Crystal & Space group & System & expt. & Theory & Remark & Result \\
\hline
spinel tin(IV) nitride & - & - & - & DFT-PBEsol & - & enthalpy of formation 0.04 eV per atom \\
monoclinic GaAlO$_3$ & C2/m, #12 & - & GaAlO3 (alloy, R-3c): band gap 6.45 eV (film, XPS energy-loss onset) & DFT-PBE & - & calculated E$_g$^dir 3.589 eV \\
SrAg$_4$Sb$_2$ & R$\bar{3}$m, #166 & - & - & SCAN & - & density of electronic states g(E) within roughly 0.2 eV on either side of the Fermi level 0.125 states/eV per atom \\
CsCu$_3$S$_2$ & P$\bar{3}$m1, #164 & - & - & MS2 & - & enthalpy of formation -0.49 eV per atom \\
TlAsPb2N4 & I-4 & at 4 GPa & - & DFT-PBEsol & - & volume per atom 15.6 A^3/atom \\
beta-trisilicon tetranitride & - & at 10 GPa & Si3N4 (P63/m) at ambient pressure: highest zone-centre phonon 1047 cm⁻¹ (Raman) & DFT-PBEsol & without LO-TO splitting & maximum zone-center phonon frequency (no LO-TO splitting) 1089 cm-1 \\
CoHfF6 & Fm-3m & - & - & PET-OMat-S (machine-learned potential) & - & lowest q = 0 optical phonon frequency ν$_{opt}$ (minus sign if imaginary) 12.97 cm-1 \\
GaBP$_2$ & P$\bar{4}$m2, #115 & - & - & DFT-PBEsol & - & bulk modulus B$_0$ 117 GPa \\
RuCoSi$_4$ & R$\bar{3}$m, #166 & at 20 GPa & - & DFT-PBEsol & doubtful: the average over energy may be far from the value at the Fermi level itself, and can even change the other way & density of electronic states g(E) within roughly 0.2 eV on either side of the Fermi level 0.314 states/eV per atom \\
VNb2CN2 & P-6m2 & - & - & MACE-MPA-0 (machine-learned potential) & - & lowest q = 0 optical phonon frequency ν$_{opt}$ (minus sign if imaginary) 101.8 cm-1 \\
D0a NbNi$_3$ & - & -0.75% biaxial strain in the (001) plane & NbNi3 (Pmmn): a = 4.25, b = 5.11, c = 4.54 Å (diffraction, on the paper's own axes) & DFT-PBEsol & - & a-axis lattice constant 4.163 Å; unit-cell parameter b 5.005 Å; c lattice constant 4.524 Å; mass density 9.478 g cm⁻³; avg. NN distance r$_{NN}$ 2.492 Å; shortest Ni–X distance (X in the first shell) 2.487 Å \\
Na6CSe & P-6m2 & - & - & AM05 & - & volume per atom 22.9 A^3/atom \\
CsZn2Al2 & I4/mmm, #139 & - & - & DFT (LDA) & - & mass density 4.554 g cm⁻³; avg. NN distance r$_{NN}$ 2.813 Å; a-axis lattice constant 4.605 Å; mean bond length between the Cs site and its 16 nearest neighbours 3.573 Å \\
Fe$_5$Pt$_3$Ni$_4$ & Pm, #6 & - & - & DFT-PBEsol & - & shortest Fe–X distance (X in the first shell) 2.510 Å; longest Fe bond length in the first coordination shell 2.689 Å \\
SbNbCl$_8$ & Cmmm, #65 & - & - & PBE+D3(BJ) & - & harmonic mean of the directional hole effective masses 0.771 m_0 \\
Mn3HgSTe3 & P3m1 & on the lattice of Mg3HgSTe3 & - & DFT-PBEsol & - & total magnetic moment per atom 1.86 μ_B/atom \\
Hg$_3$Zn$_3$SSe$_5$ & P3m1, #156 & - & - & DFT-PBEsol & doubtful & c lattice constant 20.57 Å \\
SnGeTe$_2$ & - & 2D sheet & - & rev-vdW-DF2 & - & avg. NN distance r$_{NN}$ 2.831 Å; vertical height h between the lowest and highest atoms 9.048 Å; a-axis lattice constant 4.364 Å; unit-cell parameter b 4.601 Å; mean bond length between the Te site and its 3 nearest neighbours 2.913 Å \\
ThCr2Si2-type LaCo$_2$P$_2$ & - & spins alternating (001) planes & - & DFT-PBE & - & volume per atom 16.1 A^3/atom \\
potassium hexafluoroarsenate(V) (KAsF$_6$) & R$\bar{3}$, #148 & - & - & DFT-PBEsol & - & calculated energy gap 5.10 eV \\
double perovskite barium yttrium niobate & - & -1.5% uniaxial strain along [111] & unstrained Ba2YNbO6 (Fm-3m): band gap 3.8 eV (powder, diffuse reflectance) & DFT-PBE & - & calculated energy gap 3.00 eV \\
Zr3TiSnAl3 & Pm & - & - & DFT-PBE & doubtful & DOS at E$_F$ 0.601 states/eV per atom \\
3C-germanium carbide & - & +3.6% uniaxial strain along [111] & - & HSE06+D3(BJ)-ATM & doubtful: it includes the strain energy of another functional's geometry & strain energy 40.38 meV/atom \\
wurtzite InN & P63mc & -0.5% biaxial strain in the (11-20) plane & - & PW91 & - & lowest q = 0 optical phonon frequency ν$_{opt}$ (minus sign if imaginary) 79.38 cm-1 \\